{"formula": "wurtzite GaN", "sg": "P63mc", "xc": "PBE", "shear modulus (Hill average) [GPa]": 104.5, "Young's modulus (Hill average) [GPa]": 260.3, "elastic constant C11 [GPa]": 323.1, "elastic constant C12 [GPa]": 111.2, "elastic constant C13 [GPa]": 77.90, "measured": "shear modulus = 121 GPa (hexagonal, Voigt average of measured single-crystal stiffnesses), Young's modulus = 295 GPa (nanoindentation), C11 = 374 GPa (wurtzite), C12 = 145 GPa (single crystal, 300 K), C13 = 92 GPa (wurtzite, single crystal, 303 K, resonant ultrasound spectroscopy with laser-Doppler interferometry)"}
{"formula": "monoclinic RuCo2Cu", "sg": "Cm", "xc": "SevenNet-0 (machine-learned potential)", "shear modulus (Hill average) [GPa]": 35.73, "Young's modulus (Hill average) [GPa]": 100.6, "Poisson's ratio (Hill average)": 0.408, "longitudinal speed of sound in a polycrystal [km/s]": 4.841, "transverse speed of sound in a polycrystal [km/s]": 1.907, "elastic Debye temperature [K]": 281.6}
{"formula": "L12 CoPd3", "xc": "MACE-MPA-0 (machine-learned potential)", "shear modulus (Hill average) [GPa]": 69.85, "Young's modulus (Hill average) [GPa]": 182.6, "elastic constant C11 [GPa]": 211.1, "elastic constant C12 [GPa]": 131.1, "elastic constant C44 [GPa]": 101.5, "Poisson's ratio (Hill average)": 0.307}
{"formula": "monoclinic InGa2Al3P6", "sg": "Cm", "xc": "SevenNet-l3i5 (machine-learned potential)", "shear modulus (Hill average) [GPa]": 38.23, "Young's modulus (Hill average) [GPa]": 97.52}
{"formula": "monoclinic In8N5As3", "sg": "Pm", "xc": "PET-OMat-S (machine-learned potential)", "shear modulus (Hill average) [GPa]": 31.38, "Young's modulus (Hill average) [GPa]": 83.27}
{"formula": "CsCl-type ruthenium monosilicide", "xc": "r²SCAN", "shear modulus (Hill average) [GPa]": 115.9, "Young's modulus (Hill average) [GPa]": 306.1, "elastic constant C11 [GPa]": 549.6, "elastic constant C12 [GPa]": 151.7, "elastic constant C44 [GPa]": 79.41, "Poisson's ratio (Hill average)": 0.321}
{"formula": "cubic zirconium silicate (ZrSiO4)", "sg": "F-43m", "xc": "PET-MAD-S 1.6 (machine-learned potential)", "shear modulus (Hill average) [GPa]": 17.92, "Young's modulus (Hill average) [GPa]": 50.88, "elastic constant C11 [GPa]": 120.9, "elastic constant C12 [GPa]": 97.44, "elastic constant C44 [GPa]": 23.84, "measured": "ZrSiO4 (zircon, I41/amd): shear modulus = 108.92 GPa (single crystal, 298 K, Hill average from single-crystal elastic constants, ultrasonic pulse), Young's modulus = 195 GPa (298 K)"}
{"formula": "rhombohedral ZnIn2SiO6", "sg": "R-3", "xc": "SevenNet-l3i5 (machine-learned potential)", "shear modulus (Hill average) [GPa]": 64.39, "Young's modulus (Hill average) [GPa]": 167.8, "elastic constant C11 [GPa]": 281.1, "elastic constant C12 [GPa]": 137.4, "elastic constant C13 [GPa]": 58.33, "elastic constant C33 [GPa]": 233.5}
{"formula": "Co", "sg": "Fm-3m", "xc": "CHGNet 0.3.0 (machine-learned potential)", "shear modulus (Hill average) [GPa]": 45.81, "Young's modulus (Hill average) [GPa]": 122.0, "elastic constant C11 [GPa]": 146.2, "elastic constant C12 [GPa]": 108.4, "elastic constant C44 [GPa]": 81.58, "Poisson's ratio (Hill average)": 0.332, "measured": "Young's modulus = 199.7 GPa (β (fcc), 298 K), C11 = 225 GPa (298 K), C12 = 160 GPa (298 K), C44 = 92 GPa (298 K), Poisson's ratio = 0.337 (β (fcc), 298 K); Co (P63/mmc): shear modulus = 76.532 GPa"}
{"formula": "Cs4CaPb3Br12", "sg": "Im-3m", "xc": "MACE-MPA-0 (machine-learned potential)", "shear modulus (Hill average) [GPa]": 8.43, "Young's modulus (Hill average) [GPa]": 22.16, "elastic constant C11 [GPa]": 42.98, "elastic constant C12 [GPa]": 8.40, "elastic constant C44 [GPa]": 4.97, "Poisson's ratio (Hill average)": 0.315}
{"formula": "Sn2GeSi5", "sg": "Cmm2", "xc": "GFN1-xTB (tight binding)", "shear modulus (Hill average) [GPa]": 31.68, "Young's modulus (Hill average) [GPa]": 82.69}
{"formula": "rhombohedral PbFe2ZrO6", "sg": "R3", "xc": "SevenNet-l3i5 (machine-learned potential)", "shear modulus (Hill average) [GPa]": 49.24, "Young's modulus (Hill average) [GPa]": 130.2, "elastic constant C11 [GPa]": 230.6, "elastic constant C12 [GPa]": 117.1, "elastic constant C13 [GPa]": 69.46, "elastic constant C33 [GPa]": 159.8}
{"formula": "BCT-zinc oxide", "xc": "PBEsol", "shear modulus (Hill average) [GPa]": 32.40, "Young's modulus (Hill average) [GPa]": 89.87, "elastic constant C11 [GPa]": 150.9, "elastic constant C12 [GPa]": 105.7, "elastic constant C13 [GPa]": 122.3, "measured": "ZnO (P63mc): Young's modulus = 125 GPa (ceramic, approximate, extrapolated to zero porosity, ultrasonic velocity); ZnO (wurtzite, P63mc): shear modulus = 45 GPa"}
{"formula": "wurtzite GaAs", "sg": "P63mc", "xc": "PBE+D3", "shear modulus (Hill average) [GPa]": 40.10, "Young's modulus (Hill average) [GPa]": 100.3, "elastic constant C11 [GPa]": 125.5, "elastic constant C12 [GPa]": 44.15, "elastic constant C13 [GPa]": 28.06, "measured": "GaAs (F-43m): Young's modulus = 118 GPa; GaAs (phase not stated): shear modulus = 46.6 GPa (isotropic average)"}
{"formula": "CaPbTi2O6", "sg": "Pmm2", "xc": "PBE", "shear modulus (Hill average) [GPa]": 39.55, "Young's modulus (Hill average) [GPa]": 100.2, "Poisson's ratio (Hill average)": 0.267, "longitudinal speed of sound in a polycrystal [km/s]": 4.817, "transverse speed of sound in a polycrystal [km/s]": 2.715}
{"formula": "hexagonal cadmium telluride", "sg": "P63mc", "xc": "PBE+SOC", "shear modulus (Hill average) [GPa]": 12.82, "Young's modulus (Hill average) [GPa]": 34.24, "elastic constant C11 [GPa]": 52.72, "elastic constant C12 [GPa]": 28.02, "elastic constant C13 [GPa]": 22.17, "elastic constant C33 [GPa]": 61.16, "measured": "CdTe (F-43m): shear modulus = 14.2 GPa, Young's modulus = 38.4 GPa"}
{"formula": "rhombohedral YSc4N5", "sg": "R-3m", "xc": "PET-OMat-S (machine-learned potential)", "shear modulus (Hill average) [GPa]": 140.4, "Young's modulus (Hill average) [GPa]": 335.9, "elastic constant C11 [GPa]": 372.9, "elastic constant C12 [GPa]": 94.49, "elastic constant C13 [GPa]": 82.94, "elastic constant C33 [GPa]": 388.9}
{"formula": "trigonal GaAl5N6", "sg": "P31m", "xc": "SevenNet-l3i5 (machine-learned potential)", "shear modulus (Hill average) [GPa]": 111.3, "Young's modulus (Hill average) [GPa]": 279.7, "elastic constant C11 [GPa]": 352.0, "elastic constant C12 [GPa]": 132.3, "elastic constant C13 [GPa]": 100.3, "elastic constant C33 [GPa]": 358.1}
{"formula": "cubic Hg3PO4Br", "sg": "P213", "xc": "SevenNet-0+D3(BJ) (machine-learned potential)", "shear modulus (Hill average) [GPa]": 5.70, "Young's modulus (Hill average) [GPa]": 16.26, "elastic constant C11 [GPa]": 40.42, "elastic constant C12 [GPa]": 34.18, "elastic constant C44 [GPa]": 8.54, "Poisson's ratio (Hill average)": 0.425}
{"formula": "orthorhombic InAl2As2Sb", "sg": "Imm2", "xc": "MACE-MPA-0+D3(BJ) (machine-learned potential)", "shear modulus (Hill average) [GPa]": 25.10, "Young's modulus (Hill average) [GPa]": 66.79}
{"formula": "orthorhombic VMoGeSi3", "sg": "Amm2", "xc": "PET-MAD-S 1.6 (machine-learned potential)", "shear modulus (Hill average) [GPa]": 157.7, "Young's modulus (Hill average) [GPa]": 364.6}
{"formula": "Mg3Bi", "sg": "Pm-3m", "xc": "PET-OMat-S (machine-learned potential)", "shear modulus (Hill average) [GPa]": 7.66, "Young's modulus (Hill average) [GPa]": 21.44, "elastic constant C11 [GPa]": 50.99, "elastic constant C12 [GPa]": 28.03, "elastic constant C44 [GPa]": 5.81, "Poisson's ratio (Hill average)": 0.400}
{"formula": "monoclinic MoSi3C4", "sg": "Cm", "xc": "MACE-MPA-0 (machine-learned potential)", "shear modulus (Hill average) [GPa]": 102.3, "Young's modulus (Hill average) [GPa]": 259.2}
{"formula": "2H-CuGaO2", "sg": "P63/mmc", "xc": "PBEsol", "shear modulus (Hill average) [GPa]": 62.45, "Young's modulus (Hill average) [GPa]": 166.6, "elastic constant C11 [GPa]": 243.6, "elastic constant C12 [GPa]": 87.05, "elastic constant C13 [GPa]": 108.2}